Y2ScGe2(100) surface in P4/mbm, film 3.6 angstroms in thickness; HISS; work function φ: 3.07 eV
Mn2FeGa in Fm-3m; LDA; total magnetic moment per atom: 1.83 μ_B/atom; vs measured: Mn2FeGa (tetragonal Heusler (D0_22-type), I4/mmm): saturation moment per atom = 0.1775 μB (5 K, magnetometry)